{"compound": "Hf2NbCr2N5", "space_group": "R3m", "method": "MACE-MPA-0 (machine-learned potential)", "atomic volume [Å³/atom]": 10.4}
{"compound": "BaSr2Ru3O9", "space_group": "Cmmm", "method": "SevenNet-l3i5 (machine-learned potential)", "formation energy [eV/atom]": -1.72}
{"compound": "Nb2O5 (niobium pentoxide)", "space_group": "Cmmm", "system": "+1% uniaxial deformation along [001]", "method": "DFT (PBEsol)", "largest Nb–ligand distance in the first coordination shell [Å]": 2.210, "mean strain normal to the load axis [%]": -0.072}
{"compound": "Ta2Rh", "space_group": "I4/mcm", "method": "r2SCAN meta-GGA", "atomic volume [Å³/atom]": 17.0}
{"compound": "Sr2HfTiO6", "space_group": "P4/mmm", "system": "+1.5% biaxial strain in the (001) plane", "method": "DFT (PBEsol)", "out-of-plane strain normal to (001) [%]": -0.702}
{"compound": "Fe2PtPdNi8", "space_group": "Pm", "system": "-4.5% uniaxial strain along [001], other dimensions held", "method": "SevenNet-l3i5 (machine-learned potential)", "total energy per atom referenced to zero strain [meV per atom]": 24.70, "σ_uniaxial (tensile > 0) [GPa]": -16.32}
{"compound": "RuIr", "space_group": "P4/mmm", "method": "PW91", "formation energy [eV/atom]": -0.03}
{"compound": "LaNi2", "space_group": "P6/mmm", "method": "DFT-LDA", "calculated VBM–CBM gap [eV]": 0.00, "expt.": "LaNi2 (phase not stated): band gap 0 eV (a metal, no gap)"}
{"compound": "HfN (hafnium nitride)", "space_group": "P63/mmc", "system": "+3.6% strain along [0001], no Poisson relaxation", "method": "PW91", "DOS within ~0.2 eV of EF [states/eV per atom]": 0.293}
{"compound": "CuFeOS", "space_group": "P3m1", "method": "DFT (PBEsol)", "remark": "not the ground state; doubtful: it includes the strain energy of another functional's geometry", "formation energy [eV/atom]": -0.52}
{"compound": "KLi2AuO2", "space_group": "I4mm", "method": "SevenNet-0 (machine-learned potential)", "formation energy [eV/atom]": -1.27}
{"compound": "LaCrGe3", "space_group": "P63/mmc", "method": "PET-OMat-S (machine-learned potential)", "atomic volume [Å³/atom]": 19.3, "expt.": "volume 19.20 Å³/atom (295 K, diffraction)"}
{"compound": "Hf2IrAgSn2", "space_group": "R3m", "system": "+0.8% uniaxial deformation along [1-100]", "method": "DFT (PBE)", "remark": "doubtful", "conduction-band effective mass [m0]": 0.43}
{"compound": "hexagonal close-packed palladium", "method": "DFT (PBEsol)", "average vF [10⁵ m/s]": 2.382}
{"compound": "Cs2WI6", "space_group": "Fm-3m", "method": "r2SCAN meta-GGA", "atomic volume [Å³/atom]": 42.8}
{"compound": "GeHgTe2", "space_group": "R-3m", "method": "DFT (PBEsol)", "density [g/cm3]": 8.375, "average nearest-neighbor distance [Å]": 2.945, "a [Å]": 4.197, "unit-cell edge length c [Å]": 20.61, "average Ge-site bond length (6 nearest neighbors) [Å]": 2.919}
{"compound": "MoSSe", "space_group": "P3m1", "system": "in the HfSSe lattice", "method": "rev-vdW-DF2", "average nearest-neighbor distance [Å]": 2.538, "average Mo-site bond length (6 nearest neighbors) [Å]": 2.563}
{"compound": "Hf2TaNbC4", "space_group": "C2/m", "system": "-3% biaxial strain in the (001) plane", "method": "r2SCAN meta-GGA", "largest Ta–ligand distance in the first coordination shell [Å]": 2.256, "out-of-plane strain normal to (001) [%]": 1.543}
{"compound": "Ge3Sn3N8", "space_group": "Pm", "method": "PET-OMat-S (machine-learned potential)", "formation energy [eV/atom]": 0.13}
{"compound": "In2B4N3P3", "space_group": "P3m1", "method": "DFT-LDA", "remark": "doubtful: the cells may differ in a second way, such as a distortion that only some of them made, so their differences needn't come from the stated change", "DOS within ~0.4 eV of EF [states/eV per atom]": 0.266}
{"compound": "CoNiCu2", "space_group": "Pmm2", "system": "+1% uniaxial strain along [100]", "method": "DFT (PBE)", "a [Å]": 2.539, "lattice parameter b [Å]": 3.527, "unit-cell edge length c [Å]": 10.18, "density [g/cm3]": 8.909, "average nearest-neighbor distance [Å]": 2.486, "shortest Cu nearest-neighbour distance [Å]": 2.506}
{"compound": "CuGaI4", "space_group": "I-4", "method": "DFT-LDA", "calculated Eg^dir [eV]": 1.624}
{"compound": "lonsdaleite silicon", "system": "+4.5% isotropic strain within the (0001) plane", "method": "EDIP (force field)", "atomic volume [Å³/atom]": 21.3, "expt.": "unstrained Si (Fd-3m): volume 20.02 Å³/atom (298 K, diffraction)"}
{"compound": "RuPdZn2", "space_group": "Pmm2", "system": "+1% (010) biaxial strain, out-of-plane dimension fixed", "method": "DFT (PBE)", "DOS within ~0.2 eV of EF [states/eV per atom]": 0.731, "average vF [10⁵ m/s]": 3.555}